DFT results

Within OFR2, ScCu<sub>2</sub>Zn [Pm-3m] is found to have a computed band gap of 0.00 eV. MnSn<sub>2</sub> [P4/mmm] was studied in PBEsol+SOC (remark: not the ground state), where its computed band gap equals 0.00 eV. CTe2 [P42/mnm] (at 2 GPa) was studied in LDA, where its computed band gap equals 0.00 eV. Within HSE, CdLa<sub>2</sub>MnO<sub>6</sub> [R-3] is found to have a computed band gap of 3.43 eV. Zr2AlO [P63/mmc] was studied in GGA-PBEsol, where its computed band gap equals 0.00 eV. Within r²SCAN, MoGaF<sub>6</sub> [Fm-3m] is found to have a computed band gap of 2.01 eV. Pb3MgHg2Te6 [Cmmm] was studied in HSE, where its computed band gap equals 0.00 eV. Within TASK, HfS<sub>2</sub> [P-6m2] is found to have a computed band gap of 1.07 eV. Experimentally, HfS2 (P-3m1) has a band gap of 1.9 eV. Within r²SCAN, Bi1 Hf1 Mg2 O6 [No. 146] (under biaxial strain of +2.4% in the (0001) plane, other dimensions fixed) is found to have a computed band gap of 0.00 eV. Within LC-ωPBE, C40 CrSi<sub>2</sub> (under biaxial strain of +0.75% in the (0001) plane) is found to have a computed band gap of 5.87 eV. Measurements on unstrained CrSi2 (P6222) find a band gap of 0.34 eV (300 K, bulk sample). Within MS0, NiCu3O6 [Cmmm] is found to have a computed band gap of 0.00 eV. Within HSE, KBa<sub>2</sub>O<sub>6</sub>I [R-3] (ε_[11-20] = +1.6%, uniaxial) (remark: doubtful: the cells may differ in a second way, such as a distortion that only some of them made, so their differences needn't come from the stated change) is found to have a computed band gap of 4.74 eV. Within AM05, KScPb2O6 [P4/mmm] (at 6 GPa) is found to have a computed band gap of 0.00 eV. Pb<sub>3</sub>SnTi<sub>2</sub>O<sub>9</sub> [P4/mmm] (P = 1.5 GPa) was studied in HSE, where its computed band gap equals 2.89 eV. KrF3 [P21/c] (at 1 GPa) was studied in MN15, where its computed band gap equals 6.62 eV. Ba<sub>3</sub>In<sub>2</sub>O<sub>6</sub> [I4/mmm] (under biaxial strain of -1.6% in the (001) plane) was studied in SCAN, where its computed band gap equals 1.35 eV. Experiment gives unstrained Ba3In2O6 (tetragonal, I4/mmm) a band gap of 2.8 eV (powder). Within HSE, BaYAgSe<sub>3</sub> [Cmcm] is found to have a computed band gap of 2.14 eV. C6Cl4S6Ru2 [C2/m] (at 2 GPa) was studied in rVV10, where its computed band gap equals 1.56 eV. Within AM05, A15 Cr<sub>3</sub>Pt [Pm-3n] is found to have a computed band gap of 0.00 eV. Co<sub>2</sub>Al<sub>3</sub> [P-3m1] was studied in WC, where its computed band gap equals 0.00 eV. C<sub>3</sub>H<sub>6</sub>CrN<sub>2</sub>O<sub>6</sub> [P2<sub>1</sub>/m] (P = 0.5 GPa) was studied in LDA+U, where its computed band gap equals 1.44 eV. rock-salt CdSe (strained +1.8% in shear between [110] and [001]) was studied in HSE (remark: doubtful), where its computed band gap equals 0.35 eV. Experimentally, unstrained CdSe (P63mc) has a band gap of 1.74 eV (300 K). Zn<sub>2</sub>In<sub>2</sub>GaGe [P1] (under biaxial strain of -1.6% in the (001) plane) was studied in HSE, where its computed band gap equals 0.00 eV. Within HSEsol, Mo<sub>2</sub>ReSnS<sub>8</sub> [Pmm2] (Pmm2 ordered phase, 57% dissimilar pairs) is found to have a computed band gap of 0.00 eV. Al2TeS4 [C2/m] (+3% shear strain between [010] and [100]) was studied in r2SCAN+D3(BJ), where its computed band gap equals 1.90 eV. Within r2SCAN+SOC, Lu<sub>3</sub>RuGa<sub>2</sub>Zn<sub>3</sub> [P-62m] (constrained to the Sc<sub>3</sub>RuGa<sub>2</sub>Zn<sub>3</sub> lattice) is found to have a computed band gap of 0.00 eV. Within r2SCAN+rVV10, Re<sub>3</sub>Se<sub>2</sub>Te<sub>4</sub> [P-6m2] (constrained to the W<sub>3</sub>Se<sub>2</sub>Te<sub>4</sub> lattice) is found to have a computed band gap of 0.00 eV. Sr<sub>2</sub>LaFe<sub>3</sub>O<sub>9</sub> [P-3m1] (under biaxial strain of -1% in the (0001) plane) was studied in HSE, where its computed band gap equals 0.00 eV. Within SCAN, Y<sub>2</sub>WMoSi<sub>2</sub>C [Cm] (uniaxially strained by +2% along [001], zero transverse strain) is found to have a computed band gap of 0.00 eV. Within MS1, Cd3MnS3Se [Amm2] (+1% biaxial strain in the (001) plane) is found to have a computed band gap of 1.07 eV. Within WC, ordered CaZr<sub>0.5</sub>Ti<sub>0.5</sub>O<sub>3</sub> [P4/mmm] is found to have a computed band gap of 1.66 eV. Within HSE06+D3(BJ), HfSnS<sub>2</sub>Te<sub>2</sub> [P-3m1] (under biaxial strain of -1% in the (0001) plane) is found to have a computed band gap of 0.00 eV.